Computed values

| Compound | Symmetry | Method | Result | measured |
|---|---|---|---|---|
| wulfenite (PbMoO4) | I41/a | HSE06 | lattice constant a 5.462 Å; lattice constant c 12.172 Å | a = 5.435, c = 12.11 Å (wulfenite) |
| KVO3 | Pbcm | r2SCAN+D4 | volume 15.4 Å³ per atom | volume 15.87 Å³/atom (diffraction) |
| fluorite-type SrF2 | - | r2SCAN+rVV10 | elastic constant C33 131 GPa; elastic constant C44 33.8 GPa; elastic constant C66 33.8 GPa | C44 31.28 GPa (fluorite, single crystal, 300 K, ultrasonic) |
| hcp Ru | P63/mmc | PBE | lattice constant a 2.722 Å; lattice constant c 4.291 Å | a = 2.71 Å (hcp) |